Computed values

1. WCo2Si3 (P-4m2): PBEsol elastic constant C44 97.95 GPa, Poisson's ratio (Hill average) 0.286, longitudinal speed of sound in a polycrystal 6.697 km/s, transverse speed of sound in a polycrystal 3.664 km/s, elastic Debye temperature 513.1 K
2. MoSrAsO2 (P4/mmm): PET-OMAD-S (machine-learned potential) elastic constant C44 38.44 GPa, Poisson's ratio (Hill average) 0.287, longitudinal speed of sound in a polycrystal 6.226 km/s, transverse speed of sound in a polycrystal 3.400 km/s, elastic Debye temperature 446.8 K
3. Al4Ga2HgLa (P4/mmm): MACE-MPA-0 (machine-learned potential) (remark: doubtful: it relaxed to a cell whose proportions differ from the given one's by over 8%) elastic constant C44 32.13 GPa, Poisson's ratio (Hill average) 0.338, longitudinal speed of sound in a polycrystal 4.231 km/s, transverse speed of sound in a polycrystal 2.094 km/s, elastic Debye temperature 255.9 K
4. RbBrF (I4/mmm): SevenNet-l3i5 (machine-learned potential) elastic constant C44 4.31 GPa, Poisson's ratio (Hill average) 0.325, longitudinal speed of sound in a polycrystal 2.794 km/s, transverse speed of sound in a polycrystal 1.424 km/s, elastic Debye temperature 155.4 K
5. Ni3CeB2 (P6/mmm): PET-OMat-S (machine-learned potential) elastic constant C44 85.09 GPa, Poisson's ratio (Hill average) 0.301, longitudinal speed of sound in a polycrystal 5.782 km/s, transverse speed of sound in a polycrystal 3.084 km/s, elastic Debye temperature 454.9 K
6. CuRbSe (P6_3/mmc): PET-MAD-S 1.6 (machine-learned potential) elastic constant C44 17.57 GPa, Poisson's ratio (Hill average) 0.238, longitudinal speed of sound in a polycrystal 3.768 km/s, transverse speed of sound in a polycrystal 2.210 km/s, elastic Debye temperature 245.7 K
7. SnCs2Cl5Br (I4mm): PET-MAD-S 1.6 (machine-learned potential) elastic constant C44 8.29 GPa, Poisson's ratio (Hill average) 0.273, longitudinal speed of sound in a polycrystal 2.338 km/s, transverse speed of sound in a polycrystal 1.307 km/s, elastic Debye temperature 135.4 K
8. ordered Cd0.25Mg0.75Se0.5Te0.5 (R3m): MACE-MPA-0 (machine-learned potential) elastic constant C44 12.47 GPa, Poisson's ratio (Hill average) 0.339, longitudinal speed of sound in a polycrystal 3.865 km/s, transverse speed of sound in a polycrystal 1.909 km/s, elastic Debye temperature 202.2 K
9. H4MnSb3NS6 (R3): PBEsol elastic constant C44 14.26 GPa, largest spin moment on one atom 4.226 μB, Poisson's ratio (Hill average) 0.233, longitudinal speed of sound in a polycrystal 3.261 km/s, transverse speed of sound in a polycrystal 1.925 km/s, elastic Debye temperature 242.0 K
10. ordered Sc2SiTe0.25Se0.75 (R-3m): r²SCAN elastic constant C44 60.56 GPa, Poisson's ratio (Hill average) 0.245, longitudinal speed of sound in a polycrystal 5.853 km/s, transverse speed of sound in a polycrystal 3.399 km/s, elastic Debye temperature 405.1 K
11. HgNaN3O6 (R3): MACE-MPA-0 (machine-learned potential) elastic constant C44 4.88 GPa, Poisson's ratio (Hill average) 0.402, longitudinal speed of sound in a polycrystal 2.334 km/s, transverse speed of sound in a polycrystal 0.944 km/s, elastic Debye temperature 125.4 K
12. MnBa2SO6 (P4/mmm): MACE-MPA-0 (machine-learned potential) (remark: not the ground state) elastic constant C44 85.17 GPa, Poisson's ratio (Hill average) 0.220, longitudinal speed of sound in a polycrystal 5.998 km/s, transverse speed of sound in a polycrystal 3.592 km/s, elastic Debye temperature 499.8 K
13. rock salt HfN (Fm-3m): r²SCAN elastic constant C44 124.2 GPa, Poisson's ratio (Hill average) 0.257, longitudinal speed of sound in a polycrystal 6.039 km/s, transverse speed of sound in a polycrystal 3.455 km/s, elastic Debye temperature 505.1 K [experiment: C44 150 GPa (295 K, neutron scattering), Poisson's ratio 0.25 (cubic), Debye temperature 421 K (calorimetric)]
14. AuK2Cs3Sb2 (R-3m): PET-OMat-S (machine-learned potential) elastic constant C44 4.72 GPa, Poisson's ratio (Hill average) 0.282, longitudinal speed of sound in a polycrystal 2.309 km/s, transverse speed of sound in a polycrystal 1.272 km/s, elastic Debye temperature 120.8 K
15. ZnMn8Ta3 (P3m1): MACE-MPA-0 (machine-learned potential) elastic constant C44 64.23 GPa, Poisson's ratio (Hill average) 0.346, longitudinal speed of sound in a polycrystal 5.122 km/s, transverse speed of sound in a polycrystal 2.487 km/s, elastic Debye temperature 355.2 K
16. Al4NPAs2 (P3m1): GFN1-xTB (tight binding) elastic constant C44 20.42 GPa, Poisson's ratio (Hill average) 0.334, Vickers hardness (empirical estimate) 4.086 GPa, longitudinal speed of sound in a polycrystal 5.768 km/s, transverse speed of sound in a polycrystal 2.881 km/s, elastic Debye temperature 358.9 K